First-principles data

With r2SCAN+U, we obtain for Pb$_2$YNpO$_6$ (P2$_1$/c) a formation energy of -2.62 eV/atom.
Calculations on AgGa(IO3)4 (P-1) with r2SCAN+rVV10 yield a volume of 14.1 Å³/atom. Measurements on it find a volume of 14.57 Å³/atom (298 K, diffraction).
Calculations on CrSn(SO4)2 (C2/m) with r2SCAN+U yield a volume of 13.5 Å³/atom.
With HSE06, we obtain for FePtCl$_6$·6H$_2$O (P$\bar{1}$) a calculated least direct gap of 1.58 eV and a calculated band gap with spin-orbit coupling of 1.62 eV.
Calculations on ErNiGa4 (Cmcm) with r2SCAN yield a formation energy of -0.56 eV/atom.
With r2SCAN, we obtain for Pt6InBi (P4/mmm) an interband ε2 (0.5 eV) of 18, an interband ε2 (0.75 eV) of 23, an interband ε2 (1 eV) of 29, an interband ε2 (1.25 eV) of 33, an interband ε2 (1.5 eV) of 38 and an interband ε2 (2 eV) of 37.
With r2SCAN, we obtain for Sr$_2$CuZn$_4$Ge$_3$ (P$\bar{4}$m2) a Young's modulus of 80.5 GPa, a Poisson ratio of 0.30, a density of 6.11 g/cm³, a hydrostatic bulk modulus of 67.0 GPa, a bulk over shear modulus of 2.17 and a longitudinal sound speed of 4.21 km/s.
Calculations on MgCu$_4$Ga (F$\bar{4}$3m) with r2SCAN yield an electrons per atom (filled shells, Cu 3d) of 9.8, a band centre from the Fermi level (filled shells, Cu 3d) of -3.08 eV, an electrons per atom (filled shells, Ga 4s) of 1.5, a band centre from the Fermi level (filled shells, Ga 4s) of -6.26 eV, an electrons per atom (filled shells, Ga 4p) of 3.0 and a band centre from the Fermi level (filled shells, Ga 4p) of -3.28 eV.
With r2SCAN, we obtain for Y$_3$ZnIn$_2$ (P$\bar{3}$m1) an elastic constant (C11) of 122 GPa, an elastic constant (C12) of 42.1 GPa, an elastic constant (C13) of 28.5 GPa, an elastic constant (C33) of 134 GPa, an elastic constant (C44) of 28.0 GPa and an elastic constant (C14) of -18.7 GPa.
Calculations on K2CoSi4O10 (P-1) with r2SCAN+U yield a field gradient Vzz (Co) of -5.88 ×10²¹ V/m², a field gradient's asymmetry (Co) of 0.87, a quadrupole coupling size (Co) of 59.7 MHz and a highest NQR line (Co) of 11.8 MHz.
With r2SCAN, we obtain for SrRuN$_3$ (P2/m) a bulk modulus of 82 GPa.
Calculations on Ca$_2$Rh$_5$B$_2$Sb (P4/mbm) with r2SCAN yield an electrons per atom (filled shells, Sb 5p) of 3.4 and a band centre from the Fermi level (filled shells, Sb 5p) of -4.47 eV.
With r2SCAN+rVV10, we obtain for YAsS$_3$ (Ama2) a shear modulus of 11.0 GPa, a Young's modulus of 28.5 GPa, a Poisson ratio of 0.30, a density of 3.21 g/cm³, a hydrostatic bulk modulus of 19.0 GPa and a universal anisotropy index of 7.4.
Calculations on Am$_2$Ta$_2$O$_7$ (Fd$\bar{3}$m) with r2SCAN yield a reflectance (450 nm) of 15 %, a reflectance (550 nm) of 16 %, a reflectance (633 nm) of 8 % and a reflectance (650 nm) of 8 %.
With r2SCAN, we obtain for ordered Hf0.5Ti0.5Ga (P4/mmm) a reflectance (450 nm) of 46 %, a reflectance (550 nm) of 46 %, a reflectance (633 nm) of 50 % and a reflectance (650 nm) of 50 %.
With r2SCAN, we obtain for Gd2SiO5 (P21/c) a hole mass (along b) of 5.0 m_e, a hole mass (at 8° from c) of 5.2 m_e and a hole mass (at 8° from the normal to the bc plane) of 26 m_e.
With r2SCAN+U shifted to the HSE06 gap, we obtain for Ba3UHf2O9 (P-3m1) a refractive index at 589 nm (across c) of 2.17 and a refractive index at 589 nm (along c) of 2.11.
With r2SCAN, we obtain for RhPtGe (F$\bar{4}$3m) (remark: metallic, and in good metals electrons carry most of the heat) a bulk over shear modulus of 3.01, a longitudinal sound speed of 4.80 km/s, a transverse sound speed of 2.30 km/s, a mean sound speed of 2.59 km/s, a Debye temperature of 307 K and a minimum lattice thermal conductivity of 0.83 W/(m K).
Calculations on PdCuSb$_2$ (P$\bar{3}$m1) with r2SCAN yield a permittivity at 633 nm (ε1) of -21 and a permittivity at 633 nm (ε2) of 19.
Calculations on CaMn(SeO4)2 (R-3) with r2SCAN+U yield an electrons per atom (filled shells, Mn 3d) of 5.1, a band centre from the valence band top (filled shells, Mn 3d) of -1.96 eV, an electrons per atom (filled shells, Se 4p) of 1.4, a band centre from the valence band top (filled shells, Se 4p) of -6.58 eV, an electrons per atom (filled shells, O 2p) of 4.9 and a band centre from the valence band top (filled shells, O 2p) of -3.50 eV.
Calculations on ScAlB$_4$ (Pbam) with r2SCAN yield a states at the Fermi level per eV per atom of its element (Sc 3d) of 0.42, a states at the Fermi level per eV per atom of its element (Al 3p) of 0.047 and a states at the Fermi level per eV per atom of its element (B 2p) of 0.090.
With r2SCAN, we obtain for K$_3$LiPu$_2$O$_6$ (C2/m) a formation energy of -2.58 eV/atom.
Calculations on Sr3As4 (Fdd2) with r2SCAN+rVV10 yield an electron density of states mass of 0.53 m_e, an effective density of conduction states at 300 K of 9.8e+18 per cm³, a distance to the next conduction band of 0.00 eV, a hole mass of 1.5 m_e, a hole density of states mass of 2.5 m_e and an effective density of valence states at 300 K of 1e+20 per cm³.
With r2SCAN+rVV10 shifted to the HSE06 gap, we obtain for C$_{30}$H$_{40}$FeN$_2$S$_6$ (P$\bar{1}$) a refractive index at 589 nm (at 51° from a) of 1.71, a refractive index at 589 nm (at 41° from c) of 1.98 and a refractive index at 589 nm (at 49° from c) of 2.25.
Calculations on Nd$_2$NiO$_4$ (P4$_2$/ncm) with r2SCAN+U yield an electrons per atom (filled shells, Nd 5d) of 1.3, a band centre from the valence band top (filled shells, Nd 5d) of -3.47 eV, an electrons per atom (filled shells, Ni 3d) of 8.2, a band centre from the valence band top (filled shells, Ni 3d) of -2.78 eV, an electrons per atom (filled shells, O 2p) of 5.0 and a band centre from the valence band top (filled shells, O 2p) of -2.98 eV.
With r2SCAN, we obtain for Hf2Pd4ZnAl (P-3m1) a shear modulus of 49.9 GPa, a Young's modulus of 136 GPa, a Poisson ratio of 0.36, a density of 10.8 g/cm³, a hydrostatic bulk modulus of 163 GPa and a universal anisotropy index of 0.24.
Calculations on Mg$_3$Ag$_4$In$_2$ (P$\bar{3}$m1) with r2SCAN yield a resistivity times mean free path along worst axis of 18.1 ×10⁻¹⁶ Ω m².
With r2SCAN+rVV10, we obtain for AuMo$_6$Te$_6$ (C2/m) a volume of 25.2 Å³/atom.
Calculations on GdWB$_4$ (Pbam) with r2SCAN yield a mean Bader charge (Gd) of 1.62 e, a mean Bader charge (W) of 0.81 e and a mean Bader charge (B) of -0.61 e.
Calculations on SrLa$_2$Sn$_2$ (P4/mbm) with r2SCAN yield a volume of 34.6 Å³/atom.
With HSE06, we obtain for MgCr$_3$(SO$_4$)$_6$ (R3) a calculated band gap of 1.07 eV.
Calculations on Rb$_3$AuSi$_4$ (Pmmn) with r2SCAN shifted to the HSE06 gap yield a calculated onset above band gap of 0.26 eV, an onset of direct absorption at 10 per μm of 1.62 eV and an efficiency of an ideal solar cell 0.5 μm thick by direct absorption of 24.6 %.